DFT results

With SevenNet-l3i5 (machine-learned potential), we obtain for Ni4As3Bi [Pmm2] a volume of 16.0 Å³ per atom. With DFT-PBE, we obtain for ScAlO3 [R3c, #161] (remark: doubtful: it includes the strain energy of another functional's geometry) a formation energy of -3.23 eV per atom. With DFT-PBE, we obtain for ordered YTa0.5Nb0.5O4 [C2, #5] a calculated widest gap near the Fermi level of 3.671 eV and a calculated gap between filled and empty levels of 3.671 eV. With DFT-PBE, we obtain for a substitutional bismuth impurity at the germanium site (site 5 of 5) in ordered NiGe0.625Si0.375 [Pm, #6] (1/10 substitution) a density of states within about 0.4 eV of the Fermi level of 0.352 states/eV per atom. With DFT-PBEsol, we obtain for an orthorhombic PtSi(100) slab (8.4 Å thick film) a density of states within about 0.2 eV of the Fermi level of 0.319 states/eV per atom. With PET-MAD-S 1.6+D3(BJ) (machine-learned potential), we obtain for the (111) surface of antifluorite Li2S [Fm-3m] (6.6 Å film) a surface energy of 0.59 J/m². When Ag2Se (P212121) is measured, the volume is 19.86 Å³/atom (290 K, diffraction). With MACE-MPA-0 (machine-learned potential), we obtain for Ag2Se [Cmcm, #63] (remark: doubtful: it relaxed to a cell whose proportions differ from the given one's by over 8%) a volume of 24.9 Å³ per atom. With DFT-PBEsol, we obtain for a (110)-oriented film of SrTe (thickness: approx. 9 Å) a lattice constant a of 4.673 Å, a lattice constant b of 6.609 Å, a mean distance to the nearest neighbour of 3.208 Å and a height between the outermost atoms of 7.180 Å.